[r²SCAN] Ti4CrWGa4 (P4/m, tetragonal): volume = 15.9 Å³/atom
[HSE06+D3] ZrTiCl4Br4 (P2, monoclinic), SL with (m, n) = (1, 1): volume = 30.6 Å³/atom
[GGA-PBEsol] GeS2 (I-42d, tetragonal): volume = 23.3 Å³/atom; vs experiment: volume 22.88 Å³/atom (diffraction)
[BLYP] SrIrRhB2 (F222, orthorhombic), SL with (m, n) = (1, 1): computed band gap = 0.00 eV
[SCAN+rVV10] GdNiGe (P63/mmc, hexagonal): density of states within about 0.4 eV of the Fermi level = 0.724 states/eV per atom, spin polarisation near the Fermi level = -4.99 %, largest spin moment on one atom = 6.921 μB
[GGA-PBEsol] TbYCuInC (Pmmm), 1 + 1 superlattice: energy of formation = -0.27 eV/atom
[r²SCAN] GeP, free-standing 2D crystal, two monolayers in the same orientation, phosphorus above phosphorus: electron affinity = 4.53 eV
[r²SCAN] Mn2SSe2, free-standing 2D crystal, bilayer, 180° twist, Se on top of Se: work function = 5.64 eV
[GGA-PBEsol] Hf4Cr2ZnCd (Pmmm), 1 + 1 superlattice: volume = 17.6 Å³/atom
[GGA-PBEsol] Cs3RbSn4Sb4 (Cm, monoclinic): mean electron mass = 0.33 m_e
[r²SCAN] RaN2 (C2/c, monoclinic): energy of formation = -0.55 eV/atom
[PET-OMat-S+D3(BJ) (machine-learned potential)] CsLuTe2 (R-3m, rhombohedral): energy of formation = -1.34 eV/atom